Simulation summary

B2 ZnY [No. 221] | PET-OMAD-S (machine-learned potential) | bulk elastic modulus 59 GPa; vs expt.: bulk modulus 64.2 GPa (single crystal, from single-crystal elastic constants)
Y3Zn2Ga [No. 123] | DFT-HSE06 | bulk elastic modulus 63 GPa
V2Ni4Al3Ga3 [No. 139] | PET-OMat-S (machine-learned potential) | bulk elastic modulus 150 GPa
MoSi5C6 [P3m1] | DFT-PBEsol | bulk elastic modulus 223 GPa
Ga4PAs2Sb [P-4m2] | GFN1-xTB (tight binding) | bulk elastic modulus 60 GPa
LiFeTi2O6 [R3] | DFT-PBEsol (remark: not the ground state) | bulk elastic modulus 156 GPa
TlHBr2 [No. 140] | MACE-MPA-0 (machine-learned potential) | bulk elastic modulus 15 GPa
SrCa2O3 [No. 71] | DFT-PBEsol | bulk elastic modulus 88 GPa
Mn4PtNi [Cmmm] | DFT-r2SCAN (remark: doubtful: it relaxed to a cell whose proportions differ from the given one's by over 8%) | bulk elastic modulus 91 GPa
RuTe2 [Pa-3], at 3 GPa | DFT-PBEsol | bulk elastic modulus 147 GPa
Ge5Si3C2 [No. 160] | DFT-r2SCAN | bulk elastic modulus 99 GPa
WMoPt2 [No. 25] | DFT-PBEsol | bulk elastic modulus 317 GPa
Mg3PCl3 [No. 221] | DFT-r2SCAN | bulk elastic modulus 59 GPa
Cs3RbCu2AsP [No. 6] | DFT-PBEsol | bulk elastic modulus 20 GPa
ScZrTi2Bi2 [I4mm] | DFT-HSE06 | bulk elastic modulus 103 GPa
AcLu3O6 [No. 8] | DFT-PBEsol | bulk elastic modulus 143 GPa
CdGaAsSe [No. 160] | MACE-MPA-0 (machine-learned potential) | bulk elastic modulus 49 GPa
In4PSb3 [R3m] | PET-OMAD-S (machine-learned potential) | bulk elastic modulus 45 GPa
Sn2Pb3Si3 [No. 35] | DFT-r2SCAN | bulk elastic modulus 47 GPa
CaYZn2Ge2 [No. 164] | DFT-PBEsol | bulk elastic modulus 67 GPa
CdZn3S2Se2 [P3m1] | Stillinger-Weber (force field) | bulk elastic modulus 73 GPa
SnAu2InSb2 [No. 115] | PET-OMat-S (machine-learned potential) (remark: doubtful: the cell is unstable against strain in DFT) | bulk elastic modulus 66 GPa
Ti3Ir2AuGa2Al [No. 38] | DFT-PBEsol | bulk elastic modulus 182 GPa
AlB2AsPSb [No. 8] | HISS | bulk elastic modulus 112 GPa